Computed values

Formula; Space group; Case; Theory; Remark; Result; observed
Ga2NP; P3m1; V_Ga^{0} (site 4 of 6), relative to the pure elements, supercell of 36 atoms; PBE+D3(BJ); doubtful: it includes the strain energy of another functional's geometry; ΔEf 2.54 eV; -
Hf4Ni7Ge6; Im-3m; -; rev-vdW-DF2; -; density of electronic states g(E) within roughly 0.4 eV on either side of the Fermi level 0.748 states/eV per atom; -
AlAs; -; -; HSE06+D3(BJ); -; calculated energy band gap 2.18 eV; band gap = 2.15 eV (zincblende, 298 K)
AgO; P4_2/mmc; -; SevenNet-l3i5 (machine-learned potential); -; volume 15.2 Å3/atom; AgO (C2/c): volume = 13.33 Å³/atom (diffraction)